| Crystal | Space group | Theory | Result | measured |
|---|---|---|---|---|
| Mg4PdGa | I422 | r2SCAN meta-GGA | Pd 4d PDOS at EF (states/eV/Pd atom) 0.13; Ga 4s PDOS at EF (states/eV/Ga atom) 0.076; Ga 4p PDOS at EF (states/eV/Ga atom) 0.43 | - |
| KAg2CuCl6 | #1 | r2SCAN+U+rVV10 | ⟨V_Bader⟩(K) 21.0 Å³; ⟨V_Bader⟩(Ag) 18.4 Å³; ⟨V_Bader⟩(Cu) 12.4 Å³; ⟨V_Bader⟩(Cl) 28.4 Å³ | - |
| Ti(N3)Cl3 | P-1 | r2SCAN+rVV10 | electron effective mass mn* (density of states) 11 m₀; conduction-band effective DOS at 300 K 8.9e+20 cm^-3; energy separation to the next conduction band 0.03 eV; hole effective mass mp* 6.1 m₀; DOS effective mass m*_DOS (holes) 9.3 m₀; effective density of states in the valence band at 300 K 7.2e+20 cm^-3 | - |
| Zr2Ga | #140 | r2SCAN meta-GGA | V/N 20.3 A^3/atom | volume = 20.39 Å³/atom (diffraction) |
| Sr2LaIrO6 | #14 | r2SCAN meta-GGA | oxygen 2p occupation number per atom 5.0; EF-referenced center of mass of the occupied O 2p partial DOS -3.45 eV | - |
| C6H2Ag2N2O4 | #78 | r2SCAN+rVV10 shifted to the HSE06 gap | E_onset (direct absorption, α = 1/μm) 2.88 eV; calculated E_onset − Eg 0.06 eV; E_onset (direct absorption, α = 10/μm) 3.56 eV; linear absorption coefficient (direct transitions, 589 nm) 0.00 per μm; theoretical maximum power conversion efficiency of a 0.5 μm thick solar cell from direct absorption 5.8 % | - |
| Zr4Co3Cu | #25 | r2SCAN meta-GGA | g(EF) 0.79 per eV per atom | - |
| ScZrNiIr | #216 | r2SCAN meta-GGA | imaginary dielectric function ε2 (interband only) at 0.5 eV 81; imaginary dielectric function ε2 (interband only) at 0.75 eV 63; imaginary dielectric function ε2 (interband only) at 1 eV 36; imaginary dielectric function ε2 (interband only) at 1.25 eV 23; imaginary dielectric function ε2 (interband only) at 1.5 eV 16; imaginary dielectric function ε2 (interband only) at 2 eV 11 | - |
| CoNi9Cu2 | P4/mmm | r2SCAN meta-GGA | Vzz at the Co nucleus 2.83 ×10²¹ V/m²; quadrupole asymmetry parameter for cobalt 0.00; magnitude of the Co quadrupole coupling constant 28.7 MHz; frequency of the uppermost Co NQR line 6.16 MHz; Vzz at the Cu nucleus 0.44 ×10²¹ V/m²; quadrupole asymmetry parameter for copper 0.00 | - |
| Mn3Ni | #123 | r2SCAN meta-GGA | CIELAB lightness L* 71; a* -1; CIE 1976 b* coordinate -1; C* (CIELAB color) 1 | - |
| double perovskite Eu2HoTaO6 | - | r2SCAN meta-GGA | elastic modulus c44 77.6 GPa; elastic modulus c55 68.9 GPa; elastic modulus c66 91.2 GPa; elastic modulus c15 -2.9 GPa; elastic modulus c25 7.8 GPa; elastic modulus c35 -9.4 GPa | - |
| SrP2O6 (strontium metaphosphate) | #14 | r2SCAN meta-GGA | energy separation between the two highest valence bands 0.00 eV | - |
| Fr4O5At | #79 | HSE06 hybrid DFT | calculated Eg^dir 1.61 eV; calculated energy gap including spin-orbit interaction 1.59 eV | - |
| Cu4VCl6F | #8 | r2SCAN+U | formation energy from the elements -0.96 eV atom⁻¹ | - |
| NaCaRhCl6 | #163 | r2SCAN+rVV10 | magnitude of the Cl quadrupole coupling constant 36.4 MHz; frequency of the uppermost Cl NQR line 18.6 MHz | - |
| TiV6W | #38 | r2SCAN meta-GGA | formation energy from the elements 0.00 eV atom⁻¹ | - |